| compound | space group | system | method | remark | result | experiment |
|---|---|---|---|---|---|---|
| ordered Ga0.25Al0.75 | Cmmm | - | MACE-MPA-0 (machine-learned potential) | - | energy of formation 0.02 eV/atom | - |
| silver aluminum telluride (AgAlTe2) | R-3m | - | r2SCAN | - | lowest optical phonon at the zone centre (negative if imaginary) 40.54 cm⁻¹; mean electronic relative permittivity 8.370; long-wavelength refractive index (mean over directions) 2.893 | - |
| NbMnRu2 | P4/mmm | - | HSE06 | without LO-TO splitting | top optical phonon 275 cm-1 | - |
| barium bismuth oxide (BaBi2O4) | C2/m | - | rVV10 | - | calculated band gap 2.30 eV | - |
| manganese molybdenum sulfide (Mn3MoS8) | R-3m | - | rVV10 | doubtful | energy of formation -0.66 eV/atom | - |
| Ba2ZnO2Br2 | C2/m | - | HSE06 | - | energy of formation -2.30 eV/atom | - |
| ordered Mg0.5Zn0.5O | Pmmn | +1.5% biaxial strain in the (100) plane, other dimensions held | B1WC | - | calculated band gap 3.73 eV | Mg0.5Zn0.5O (alloy, P63mc): band gap 4.5 eV (film) |
| potassium calcium chloride (K2CaCl4) | C2/m | - | PBEsol | - | lowest optical phonon at the zone centre (negative if imaginary) 69.89 cm⁻¹; mean electronic relative permittivity 2.632; long-wavelength refractive index (mean over directions) 1.623 | - |